Task: estimate the r²SCAN result for Cr3 Mn2 Ru1 V2 (space group Pmmm) (remark: doubtful).
Answer: net spin moment 0.28 Bohr magnetons per atom

Task: estimate the HSE06 result for a Si6 Ta1 V1 W1(100) slab (space group Fmm2) (thickness t = 9.1 Å).
Answer: calculated bandgap energy 0.00 eV

Task: estimate the r²SCAN result for substitutional tungsten on the niobium site in A15 Nb3Pt (1 out of 24).
Answer: substitution energy 0.70 eV

Task: estimate the HSE06 result for Cu substituting for Ag in AgAlS2 (space group R-3m) (7.69% Cu).
Answer: a 3.541 Å, c-axis lattice parameter 21.75 Å, average of the 2 shortest interatomic distances from the doping site 2.209 Å and relative variation of the volume per atom -0.434 %

Q: What does BEEF-vdW give for an In2 Ir1 La1(010) slab (space group Cmcm) (thickness t = 5.1 Å) (remark: doubtful: it includes the strain energy of another functional's geometry)?
A: The surface energy per unit area is 0.88 J m-2.

Q: What does LDA give for C3 Ca1 Mg1 (space group Pmn21)?
A: The K0 is 79 GPa.

Task: estimate the r2SCAN+rVV10 result for RbCrSnSe4 (space group Pm).
Answer: calculated largest energy gap near the Fermi level 0.228 eV and calculated gap between the highest occupied and lowest unoccupied levels 0.228 eV

Task: estimate the MS2 result for SnSiO4 (space group P63mc).
Answer: electron effective mass m* 0.49 m₀

Q: What does GGA-PBEsol give for a Co1 Ni2 Pd1(100) slab (space group I-4m2) (thickness t = 3.6 Å)?
A: The density of states within about 0.2 eV of the Fermi energy is 1.555 states/eV per atom, the spin polarisation in the vicinity of the Fermi level is -74.48 % and the maximum atom-resolved spin moment is 2.014 μ_B.

Task: estimate the LDA result for substitutional phosphorus on the tellurium site (site 1 of 4) in Sn5 Te7 (space group P-3m1) (1 out of 21).
Answer: substitution energy 0.88 eV

Q: What does r²SCAN give for the (111) surface of CdO (cadmium oxide) (space group Pm-3n) (thickness t = 3.6 Å)?
A: The surface energy per unit area is 0.61 J m-2.
As measured, CdO (Fm-3m) has a mean surface energy of 0.5 J/m² (rough surface enthalpy from heat of dissolution of powder, heat of solution calorimetry).

Task: estimate the HISS result for Cr2 Nb1 Se6 (space group C2/m).
Answer: calculated bandgap energy 0.00 eV

Task: estimate the r2SCAN+D3(BJ) result for Se4 Sr5 Te1 (space group I4/m).
Answer: calculated Eg^dir 2.811 eV

Task: estimate the PET-OMat-S (machine-learned potential) result for a neutral vacant vanadium site in VB (vanadium monoboride) (space group Pnma) (32-atom host supercell, V-rich regime).
Answer: formation enthalpy 4.54 eV

Q: What does r2SCAN+rVV10 give for a Cr3 Rh4(100) slab (space group I4/mmm) (thickness t = 5.3 Å) (remark: doubtful: the cells may differ in a second way, such as a distortion that only some of them made, so their differences needn't come from the stated change)?
A: The density of states within about 0.2 eV of the Fermi energy is 1.112 states/eV per atom.

Q: What does GGA-PBEsol give for CeCuOS (space group P4/nmm)?
A: The a is 3.838 Å, the c-axis lattice parameter is 8.327 Å, the ρ is 6.815 g/cc, the mean NN distance is 2.338 Å and the shortest interatomic distance is 2.303 Å.
In experiments on CeCuOS (P4/nmm), a = 3.923, c = 8.348 Å (diffraction).

Task: estimate the r²SCAN result for SnGe2C3Si2 (space group P1).
Answer: ΔHf 0.35 eV atom⁻¹

Q: What does BEEF-vdW give for an As2 Cu1 Dy1(100) slab (space group P4/nmm) (thickness t = 3.9 Å)?
A: The electron work function is 4.67 eV.

Q: What does OFR2 give for Ba1 Rh2 Sb1 (space group R-3m) (remark: doubtful: it includes the strain energy of another functional's geometry)?
A: The ΔHf is -0.54 eV atom⁻¹.

Task: estimate the r2SCAN+D3(BJ) result for substitutional scandium on the calcium site in Ca1 I1 N1 Sr1 (space group R3m) (1 out of 7) (remark: doubtful: the moment doesn't fit the electron count, so bands are partly filled on this k-mesh).
Answer: cell spin magnetic moment 0.544 μ_B and maximum atom-resolved spin moment 0.024 μ_B

Task: estimate the r²SCAN result for an Al1 La2 Si1(100) slab (space group P21/m) (thickness t = 17.5 Å).
Answer: density of states within about 0.2 eV of the Fermi energy 1.028 states/eV per atom

Q: What does r2SCAN+rVV10 give for a neutral vacant oxygen site (site 2 of 6) in angelellite (Fe4As2O11) (supercell size: 34 atoms, reference: pure elements) (remark: not the ground state; doubtful: it includes the strain energy of another functional's geometry)?
A: The formation enthalpy is 2.60 eV.

Q: What does LDA give for Cd3 Te4 Zn1 (space group P-43m) (remark: doubtful: it includes the strain energy of another functional's geometry)?
A: The ΔHf is -0.34 eV atom⁻¹.

Task: estimate the SevenNet-l3i5 (machine-learned potential) result for a neutral vacant cesium site (9-fold site) in Cs3 F6 Ir1 (space group C2/m) (supercell size: 30 atoms, reference: pure elements).
Answer: formation enthalpy 2.26 eV

Q: What does r2SCAN+rVV10 give for Ni2GeS4 (space group Fd-3m)?
A: The density of states within about 0.4 eV of the Fermi energy is 0.688 states/eV per atom.

Task: estimate the GGA-PBEsol result for a neutral Ti-on-V antisite (next to 4 Ti and 4 V) in TiV2Ir (space group F-43m) (32-atom cell, from the pure elements).
Answer: formation enthalpy 0.08 eV

Q: What does HSE06 give for YPt2Pd (space group P4/mmm)?
A: The density of states within about 0.4 eV of the Fermi energy is 0.469 states/eV per atom.

Task: estimate the vdW-DF3-opt2 result for Ba2V2O7 (barium pyrovanadate) (space group C2/m).
Answer: direction-averaged hole mass mh (harmonic mean) 2.855 m₀

Task: estimate the HSE06 result for a Bi1 In1 Te2(11-20) slab (space group R3m) (thickness t = 8.8 Å).
Answer: mean NN distance 2.974 Å, vertical distance between the film's topmost and bottommost nuclei 6.871 Å and shortest interatomic distance 2.870 Å

Q: What does HSE06 give for Pt substituting for Rh in KRhTe2 (space group R3m) (1 in 7)?
A: The calculated largest energy gap near the Fermi level is 0.877 eV and the calculated gap between the highest occupied and lowest unoccupied levels is 0.000 eV.

Task: estimate the BLYP result for a Pd12 W1(001) slab (space group Im-3) (thickness t = 7.3 Å) (remark: doubtful: it includes the strain energy of another functional's geometry).
Answer: surface energy per unit area 1.14 J m-2

Task: estimate the LDA+U result for Br4 F2 Rb2 V1 (space group I4/mmm).
Answer: net spin moment 0.11 Bohr magnetons per atom